Computed values

* W2Te3Se in P-6m2: r²SCAN+rVV10 shifted to the HSE06 gap refractive index at long wavelengths 3.76, electronic permittivity 14.1, refractive index at 589 nm 4.30, birefringence at long wavelengths 0.755, birefringence at 589 nm 0.830, onset of direct absorption at 1 per μm 1.39 eV
* Ca2NBr in R-3m: r²SCAN shifted to the HSE06 gap refractive index at long wavelengths 2.09, electronic permittivity 4.38, refractive index at 589 nm 2.18, birefringence at long wavelengths 0.030, birefringence at 589 nm 0.030, Abbe number 17
* Rb2Cr2GeSe6 in No. 12: r²SCAN+rVV10 shifted to the HSE06 gap refractive index at long wavelengths 2.77, electronic permittivity 7.69, refractive index at 589 nm 2.81, birefringence at long wavelengths 0.441, birefringence at 589 nm 0.084, onset of direct absorption at 1 per μm 1.61 eV
* cesium potassium ytterbium fluoride (Cs2KYbF6) in No. 225: r²SCAN shifted to the HSE06 gap refractive index at long wavelengths 1.40, electronic permittivity 1.96, refractive index at 589 nm 1.40, Abbe number 160, onset of direct absorption at 1 per μm 9.09 eV, calculated onset above band gap 2.30 eV
* K2ZrO3 in Pnma: r²SCAN shifted to the HSE06 gap refractive index at long wavelengths 1.74, electronic permittivity 3.03, refractive index at 589 nm 1.77, birefringence at long wavelengths 0.062, birefringence at 589 nm 0.065, Abbe number 41
* LiV3O6(TeO3)2 in No. 2: r²SCAN shifted to the HSE06 gap refractive index at long wavelengths 2.26, electronic permittivity 5.13, refractive index at 589 nm 2.39, birefringence at long wavelengths 0.195, birefringence at 589 nm 0.268, Abbe number 12
* barium superoxide in No. 5: r²SCAN shifted to the HSE06 gap refractive index at long wavelengths 1.84, electronic permittivity 3.37, refractive index at 589 nm 2.05, birefringence at long wavelengths 0.218, birefringence at 589 nm 0.310, onset of direct absorption at 1 per μm 2.37 eV
* lithium silver chloride (Li4AgCl5) in No. 156: r²SCAN shifted to the HSE06 gap refractive index at long wavelengths 1.63, electronic permittivity 2.67, refractive index at 589 nm 1.66, birefringence at long wavelengths 0.021, birefringence at 589 nm 0.022, Abbe number 43
* Tl2CaP2O6 in No. 166: r²SCAN shifted to the HSE06 gap refractive index at long wavelengths 1.93, electronic permittivity 3.73, refractive index at 589 nm 1.97, birefringence at long wavelengths 0.024, birefringence at 589 nm 0.021, Abbe number 31
* In2Ru2O7 in Fd-3m: r²SCAN shifted to the HSE06 gap refractive index at long wavelengths 2.74, electronic permittivity 7.48, refractive index at 589 nm 3.61, onset of direct absorption at 1 per μm 1.91 eV, calculated onset above band gap 0.32 eV, onset of direct absorption at 10 per μm 2.11 eV
* Sr3OTe2 in No. 15: r²SCAN+rVV10 shifted to the HSE06 gap refractive index at long wavelengths 2.21, electronic permittivity 4.90, refractive index at 589 nm 2.34, birefringence at long wavelengths 0.046, birefringence at 589 nm 0.059, Abbe number 12
* BaDy2CoO5 in Immm: r²SCAN+U shifted to the HSE06 gap refractive index at long wavelengths 2.03, electronic permittivity 4.13, refractive index at 589 nm 2.08, birefringence at long wavelengths 0.022, birefringence at 589 nm 0.027, Abbe number 34
* tin disulfide in No. 122: r²SCAN+rVV10 shifted to the HSE06 gap refractive index at long wavelengths 2.39, electronic permittivity 5.70, refractive index at 589 nm 2.55, birefringence at long wavelengths 0.030, birefringence at 589 nm 0.018, Abbe number 10; vs experimental value: SnS2 (CdI2 type, P-3m1): size of the birefringence = 0.69 (single crystal, at 690 nm); SnS2 (P-3m1): refractive index = 2.85 (at 589 nm, middle principal value), electronic permittivity = 5.7 (along c)
* thallium beryllium chromium telluride (TlBeCrTe3) in No. 11: r²SCAN+rVV10 shifted to the HSE06 gap refractive index at long wavelengths 3.40, electronic permittivity 11.6, refractive index at 589 nm 3.62, birefringence at long wavelengths 0.271, birefringence at 589 nm 0.252, onset of direct absorption at 1 per μm 1.21 eV
* Ba2SrBN3 in No. 123: r²SCAN shifted to the HSE06 gap refractive index at long wavelengths 2.26, electronic permittivity 5.12, refractive index at 589 nm 2.47, birefringence at long wavelengths 0.517, birefringence at 589 nm 0.609, onset of direct absorption at 1 per μm 1.95 eV
* rubidium strontium plutonium oxide (Rb4SrPu3O12) in No. 229: r²SCAN shifted to the HSE06 gap refractive index at long wavelengths 2.24, electronic permittivity 5.02, refractive index at 589 nm 2.85, onset of direct absorption at 1 per μm 2.20 eV, calculated onset above band gap 0.21 eV, onset of direct absorption at 10 per μm 2.23 eV
* Ba2NiMnClF7 in P21/m: r²SCAN+U shifted to the HSE06 gap refractive index at long wavelengths 1.60, electronic permittivity 2.56, refractive index at 589 nm 1.62, birefringence at long wavelengths 0.047, birefringence at 589 nm 0.052, Abbe number 58
* C12H10Br2Se2 in No. 4: r²SCAN+rVV10 shifted to the HSE06 gap refractive index at long wavelengths 2.12, electronic permittivity 4.48, refractive index at 589 nm 2.31, birefringence at long wavelengths 0.233, birefringence at 589 nm 0.359, onset of direct absorption at 1 per μm 2.46 eV
* potassium promethium terbium selenide (K3PmTb2Se6) in No. 12: r²SCAN+rVV10 shifted to the HSE06 gap refractive index at long wavelengths 2.29, electronic permittivity 5.23, refractive index at 589 nm 2.44, birefringence at long wavelengths 0.132, birefringence at 589 nm 0.183, Abbe number 11
* LaTiSi2O7 in No. 5: r²SCAN+U shifted to the HSE06 gap refractive index at long wavelengths 1.80, electronic permittivity 3.25, refractive index at 589 nm 1.83, birefringence at long wavelengths 0.065, birefringence at 589 nm 0.069, Abbe number 43
* rubidium cobalt rhodium selenide (Rb3CoRh2Se6) in No. 12: r²SCAN shifted to the HSE06 gap refractive index at long wavelengths 3.06, electronic permittivity 9.38, refractive index at 589 nm 4.30, birefringence at long wavelengths 0.641, birefringence at 589 nm 1.769, onset of direct absorption at 1 per μm 1.88 eV
* Cs2Hg2Te2S in C2/m: r²SCAN+rVV10 shifted to the HSE06 gap refractive index at long wavelengths 2.66, electronic permittivity 7.09, refractive index at 589 nm 2.95, birefringence at long wavelengths 0.411, birefringence at 589 nm 0.502, onset of direct absorption at 1 per μm 1.61 eV
* lithium iron fluoride (LiFeF5) in No. 15: r²SCAN+U shifted to the HSE06 gap refractive index at long wavelengths 1.69, electronic permittivity 2.85, refractive index at 589 nm 1.74, birefringence at long wavelengths 0.221, birefringence at 589 nm 0.253, Abbe number 17
* ZnNiOS in No. 186: r²SCAN shifted to the HSE06 gap refractive index at long wavelengths 2.57, electronic permittivity 6.58, refractive index at 589 nm 2.78, birefringence at long wavelengths 0.092, birefringence at 589 nm 0.162, Abbe number 7.7
* potassium iron oxide (K9Fe2O7) in No. 198: r²SCAN+U shifted to the HSE06 gap refractive index at long wavelengths 1.73, electronic permittivity 2.98, refractive index at 589 nm 1.77, Abbe number 24, onset of direct absorption at 1 per μm 3.57 eV, calculated onset above band gap 0.49 eV
* ZnMnGe2O6 in No. 15: r²SCAN+U shifted to the HSE06 gap refractive index at long wavelengths 1.81, electronic permittivity 3.28, refractive index at 589 nm 1.84, birefringence at long wavelengths 0.034, birefringence at 589 nm 0.034, onset of direct absorption at 1 per μm 3.97 eV
* potassium plutonium selenide (K2PuSe3) in No. 12: r²SCAN+rVV10 shifted to the HSE06 gap refractive index at long wavelengths 2.46, electronic permittivity 6.05, refractive index at 589 nm 2.62, birefringence at long wavelengths 0.374, birefringence at 589 nm 0.086, onset of direct absorption at 1 per μm 1.47 eV
* C8H4Br6 in No. 15: r²SCAN+rVV10 shifted to the HSE06 gap refractive index at long wavelengths 1.92, electronic permittivity 3.67, refractive index at 589 nm 1.97, birefringence at long wavelengths 0.090, birefringence at 589 nm 0.109, Abbe number 22
* C12H8Br2N2O2 in No. 14: r²SCAN+rVV10 shifted to the HSE06 gap refractive index at long wavelengths 1.90, electronic permittivity 3.62, refractive index at 589 nm 2.00, birefringence at long wavelengths 0.397, birefringence at 589 nm 0.456, Abbe number 8.8
* magnesium arsenide in No. 167: r²SCAN shifted to the HSE06 gap refractive index at long wavelengths 2.88, electronic permittivity 8.32, refractive index at 589 nm 3.34, birefringence at long wavelengths 0.019, birefringence at 589 nm 0.052, onset of direct absorption at 1 per μm 2.03 eV
* barium bismuth chloride (Ba2BiCl) in No. 166: r²SCAN+rVV10 shifted to the HSE06 gap refractive index at long wavelengths 2.66, electronic permittivity 7.10, refractive index at 589 nm 3.08, birefringence at long wavelengths 0.034, birefringence at 589 nm 0.306, onset of direct absorption at 1 per μm 1.43 eV
* CsTlIBr in No. 160: r²SCAN shifted to the HSE06 gap + spin-orbit coupling refractive index at long wavelengths 1.96, electronic permittivity 3.85, refractive index at 589 nm 2.05, birefringence at long wavelengths 0.019, birefringence at 589 nm 0.020, Abbe number 15